Computed values

Compound, Space group, Case, Functional, Remark, Result, measured
B5 Ga3 N6 Sb2, #6, on the lattice of Al3B5N6Sb2, hybrid DFT (HSE06), "doubtful: a control may not isolate what it is meant to, or may not be quite as described", average DOS within approximately ±0.4 eV of the Fermi level 0.076 states/eV per atom, -
Ni2Rh2Al5Si3, Fmm2, -, DFT (r2SCAN), -, average DOS within approximately ±0.4 eV of the Fermi level 0.373 states/eV per atom, -
ordered Si1.5Sn0.5C, #156, -0.75% biaxial strain in the (0001) plane, DFT (r2SCAN), -, average DOS within approximately ±0.4 eV of the Fermi level 0.115 states/eV per atom; strain energy Es 1.614 meV/atom; mean in-plane stress (negative in compression) -2.278 GPa, -
Ga1 Mn3 Se8 V1, #160, -1% biaxial strain in the (0001) plane, DFT (r2SCAN), doubtful, average DOS within approximately ±0.4 eV of the Fermi level 0.267 states/eV per atom; spin polarization near EF 49.92 %; maximum site-projected spin moment 2.960 μ_B, -
C12H8Br2AuN4, P-1, -, r²SCAN+D4, "doubtful: the average over energy may be far from the value at the Fermi level itself, and can even change the other way", average DOS within approximately ±0.4 eV of the Fermi level 0.104 states/eV per atom, -
Cu2 Mg3 P4 Zn2, #164, -, WC, -, average DOS within approximately ±0.4 eV of the Fermi level 0.068 states/eV per atom, -
B2 Mn6 Si1, #71, "-2.4% biaxial strain in the (100) plane, other dimensions held", DFT (PBEsol), -, average DOS within approximately ±0.4 eV of the Fermi level 1.033 states/eV per atom; strain energy Es 25.54 meV/atom; mean in-plane stress (negative in compression) -19.27 GPa, -
C12H16Cl2AuN4O2, #2, -, DFT (r2SCAN), "doubtful: a missing or small moment may come from starting with too little spin, or none", average DOS within approximately ±0.4 eV of the Fermi level 0.074 states/eV per atom, -
B6 Nb5, #65, -2.4% biaxial strain in the (100) plane, LAK, -, average DOS within approximately ±0.4 eV of the Fermi level 0.241 states/eV per atom, -
Au4 V1, #12, -2.4% biaxial strain in the (001) plane, v2-sregTM, -, average DOS within approximately ±0.4 eV of the Fermi level 0.546 states/eV per atom; maximum site-projected spin moment 1.849 μ_B, "unstrained Au4 V1 (I4/m): ordered moment = 1 μB (for V, pulsed-field magnetization)"
Pt3In2, P63/mmc, +5.4% shear strain between [0001] and [11-20], DFT (r2SCAN), -, average DOS within approximately ±0.4 eV of the Fermi level 0.216 states/eV per atom; strain energy Es 7.384 meV/atom; shear stress 2.295 GPa, -
Cr1 Ir4 Mn8 V3, #221, -, DFT (r2SCAN), doubtful, average DOS within approximately ±0.4 eV of the Fermi level 0.470 states/eV per atom; spin polarization near EF 33.12 %; maximum site-projected spin moment 3.493 μ_B, -
ordered WReS2.5Te1.5, #156, +1% biaxial strain in the (0001) plane, rev-vdW-DF2, -, average DOS within approximately ±0.4 eV of the Fermi level 0.377 states/eV per atom; strain energy Es 2.517 meV/atom; mean in-plane stress (negative in compression) 1.981 GPa, -
Co1 Fe1 Ru4 Sc6, #123, +3% uniaxial strain along [100], optB88-vdW, -, average DOS within approximately ±0.4 eV of the Fermi level 0.864 states/eV per atom; spin polarization near EF -22.25 %; maximum site-projected spin moment 1.601 μ_B, -
TiZr3S4Se4, P3m1, on the lattice of TiW3S4Se4, DFT (r2SCAN), -, average DOS within approximately ±0.4 eV of the Fermi level 0.370 states/eV per atom, -
Cu3 In8 Ir1, #221, at 1.5 GPa, HISS, doubtful, average DOS within approximately ±0.4 eV of the Fermi level 0.343 states/eV per atom, -
Co3 Ge1 Ni3 Si5, #25, -0.5% biaxial strain in the (001) plane, DFT (r2SCAN), -, average DOS within approximately ±0.4 eV of the Fermi level 0.284 states/eV per atom; spin polarization near EF -28.67 %; maximum site-projected spin moment 0.670 μ_B, -
tetragonal spinel ZnV2O4, -, -, WC, -, average DOS within approximately ±0.4 eV of the Fermi level 0.612 states/eV per atom; maximum site-projected spin moment 1.506 μ_B, "ordered moment = 0.65 μB (for V, 1.8 K, neutron powder diffraction)"
O4 Ta1 V1, #31, on the lattice of TaNbO4, DFT (PBEsol), -, average DOS within approximately ±0.4 eV of the Fermi level 0.368 states/eV per atom; spin polarization near EF 64.16 %; maximum site-projected spin moment 1.723 μ_B, -
Al2 B1 C1 Co6, #166, -, DFT (PBEsol), -, average DOS within approximately ±0.4 eV of the Fermi level 0.751 states/eV per atom; spin polarization near EF -11.71 %; maximum site-projected spin moment 0.176 μ_B, -
Mo1 Se8 Ti2 Zr1, #12, "+3% biaxial strain in the (100) plane, other dimensions held", r²SCAN+rVV10, -, average DOS within approximately ±0.4 eV of the Fermi level 0.317 states/eV per atom; spin polarization near EF 63.95 %; maximum site-projected spin moment 1.713 μ_B; strain energy Es 16.75 meV/atom; mean in-plane stress (negative in compression) 3.613 GPa, -
Ni2 Pd9 Se1, #123, -, DFT (PBEsol), -, average DOS within approximately ±0.4 eV of the Fermi level 1.434 states/eV per atom; spin polarization near EF -31.84 %; maximum site-projected spin moment 0.810 μ_B, -
Ta2MnPd9, I4/mmm, -2.4% uniaxial strain along [100], hybrid DFT (HSE06), not the ground state, average DOS within approximately ±0.4 eV of the Fermi level 0.344 states/eV per atom; spin polarization near EF 13.21 %; maximum site-projected spin moment 4.542 μ_B; σ_uniaxial (tensile > 0) -7.175 GPa, -
ordered TaTe1.75S0.25, #6, +3% biaxial strain in the (001) plane, r²SCAN+D3(BJ), -, average DOS within approximately ±0.4 eV of the Fermi level 0.520 states/eV per atom; strain energy Es 20.30 meV/atom; mean in-plane stress (negative in compression) 4.005 GPa, -
C8 Si4 V1 Zr3, #1, -, DFT (r2SCAN), -, average DOS within approximately ±0.4 eV of the Fermi level 0.209 states/eV per atom, -
Mo1 Pt14 V1, #44, -, DFT (r2SCAN), -, average DOS within approximately ±0.4 eV of the Fermi level 1.220 states/eV per atom, -
TiHf2NbO8, Cm, +1.2% uniaxial strain along [001], DFT (PBEsol), "doubtful: the average over energy may be far from the value at the Fermi level itself, and can even change the other way", average DOS within approximately ±0.4 eV of the Fermi level 0.571 states/eV per atom, -
Co6 Mg1 Sc1 Ti4, #139, at 5 GPa, MS0, -, average DOS within approximately ±0.4 eV of the Fermi level 0.382 states/eV per atom; spin polarization near EF 57.77 %; maximum site-projected spin moment 1.146 μ_B, -
C4 Nb6 Ta1 W1, #156, +1% biaxial strain in the (0001) plane, r²SCAN-L, -, average DOS within approximately ±0.4 eV of the Fermi level 0.425 states/eV per atom, -
C1 Hf3 N2, #12, -, TPSS, -, average DOS within approximately ±0.4 eV of the Fermi level 0.259 states/eV per atom, -
Al6 Co8 In1 Si1, #69, spins ferromagnetic, DFT (PBEsol), -, average DOS within approximately ±0.4 eV of the Fermi level 0.576 states/eV per atom; spin polarization near EF 11.13 %; maximum site-projected spin moment 0.236 μ_B, -
Ir6LiAl5, Cmmm, -, MS-B86bl, -, average DOS within approximately ±0.4 eV of the Fermi level 0.206 states/eV per atom, -